First-principles data

1. Bi3SbSe6, sheet: PBEsol+D3(BJ) calculated minimum vertical band gap 1.073 eV
2. 3R-WS2 (space group R3m): PBE0@PBE calculated minimum vertical band gap 3.038 eV [expt.: smallest direct gap = 2.06 eV (3R, 77 K, A exciton transition energy, exciton binding not added)]
3. Hf2ZrTiO8 (space group C222, no. 21), uniaxial ε_[001] = +1.6%, ε⊥ = 0: DFT-PBEsol calculated minimum vertical band gap 2.986 eV
4. In2AlP3 (space group P3m1, no. 156): DFT-HSE06 calculated minimum vertical band gap 2.099 eV
5. Hf4Sn3Ge (space group P-43m, no. 215): DFT-HSE06 calculated minimum vertical band gap 0.324 eV
6. Mo2Se3Te (space group P3m1, no. 156): PBE+D2 calculated minimum vertical band gap 1.100 eV [expt.: Mo2Se3Te (alloy, P63/mmc): optical gap = 1.42 eV (1 layer, photoluminescence peak)]
7. In2GaAlS6 (space group R3, no. 146): HSE06@PBE calculated minimum vertical band gap 1.676 eV
8. YInGa2O6 (space group P-3m1, no. 164), (0001) plane strained biaxially by -3%: HSE06@PBE calculated minimum vertical band gap 3.924 eV
9. NaLiIr2O4 (space group P2/m), +2.4% biaxial strain in the (010) plane, other dimensions held: HSE06@PBE calculated minimum vertical band gap 2.835 eV
10. SrAl2HfO6 (space group R32, no. 155): rev-vdW-DF2+U calculated minimum vertical band gap 3.739 eV
11. LuNbO4 (space group P-4m2, no. 115), at the lattice parameters of ScNbO4: LAK calculated minimum vertical band gap 2.387 eV
12. SnSi11 (space group Cm, no. 8), pressure: 4 GPa: DFT-HSE06 (remark: doubtful: the step to a band edge, which was taken from another method's bands, may not hold here) calculated minimum vertical band gap 0.541 eV
13. ZnHgSSe (space group R3m, no. 160), -1% uniaxial strain parallel to [11-20]: DFT-PBEsol calculated minimum vertical band gap 0.148 eV
14. Na2LiClBr2 (space group P3m1), -3% biaxial strain in the (0001) plane, other dimensions held: DFT-PBEsol calculated minimum vertical band gap 4.183 eV
15. rhombohedral In2O3, (11-20) plane strained biaxially by -1%: DFT-PBEsol calculated minimum vertical band gap 1.175 eV [expt.: unstrained In2O3 (Ia-3): band gap = 2.6 eV]
16. MgZn3O4 (space group I-42m): DFT-PBEsol calculated minimum vertical band gap 1.259 eV [expt.: MgZn3O4 (alloy, P63mc): band gap = 3.83 eV (film, optical absorption)]
17. Ge4SSe3 (space group Pm, no. 6), +2% uniaxial strain parallel to [100]: DFT-PBEsol calculated minimum vertical band gap 0.915 eV
18. BHfN2Cl (space group I-4m2): GW (G0W0@PBE) calculated minimum vertical band gap 4.482 eV
19. Cu6Cr2O8BrCl (space group P4mm): DFT-PBE (remark: doubtful: the gap is so narrow that the bands may be crossed or inverted) calculated minimum vertical band gap 0.229 eV
20. Sr2NCl (space group R-3m), -1% biaxial strain in the (0001) plane: HSE06@PBE calculated minimum vertical band gap 3.001 eV
21. K3Na3Au6As4 (space group Cm): DFT-HSE06 calculated minimum vertical band gap 0.851 eV
22. SnSe, sheet, +1.5% biaxial strain in its plane: GLLB-SC calculated minimum vertical band gap 1.665 eV
23. tetragonal SrHfO3 (space group I4/mcm, no. 140): LAK calculated minimum vertical band gap 5.008 eV [expt.: SrHfO3 (Pnma): band gap = 6.1 eV (film, spectroscopic ellipsometry)]
24. MgGeN2 (space group P3m1, no. 156), (0001) plane strained biaxially by +1.6%: DFT-HSE06 calculated minimum vertical band gap 1.246 eV [expt.: MgGeN2 (Pna21): band gap = 4.28 eV (film, optical transmittance)]